DFT results

Formula, Space group, Case, expt., Functional, Remark, Computed VBM–CBM gap [eV]
trigonal NiCu2, #164, -, -, HSEsol, -, 0.00
tetragonal AgInTe2, #121, "biaxial ε∥ = +0.5%, (110) plane", unstrained AgInTe2 (I-42d): band gap = 1.03 eV, evGW0@r²SCAN, -, 1.92
Na2LaTlI6, R3, at 3 GPa, -, GGA-PBEsol, doubtful: two programs disagree under PBEsol, 2.63
SrAuSi, P63/mmc, -, -, HSE, -, 0.00
orthorhombic SbOF, #33, -, -, evGW0@PBEsol, -, 5.46
monoclinic Ge2Sn2S3Se, #6, -, -, SOGGA, -, 0.00
Pb3Sn2S4Se, R3m, -1.6% biaxial strain in the (0001) plane, -, HISS, -, 0.15
orthorhombic ScVO2Cl2, #25, -, -, rVV10, -, 0.00
tetragonal TiWMo2Si8, #123, -, -, HISS, -, 0.00
monoclinic SbNO, #9, -, -, DD-r²SCANH, -, 3.69
AgCd2InO4, I-42m, on the lattice of AgZn2InO4, -, SCAN+rVV10, -, 0.00
cubic KBa2O6I, #225, -, -, HSE, -, 5.09
CaPdGa2Sn, I4mm, -, -, HSE, -, 0.00
tetragonal Al3P2As, #119, "under biaxial strain of +3% in the (001) plane, other dimensions fixed", -, GGA-PBEsol, -, 1.33
monoclinic Na2Au2SnPbO4, #5, lattice parameters set to Ag2Au2SnPbO4 values, -, HISS+SOC, -, 2.02
tetragonal Pb3HfTi2O9, #99, -, -, HSE, -, 3.02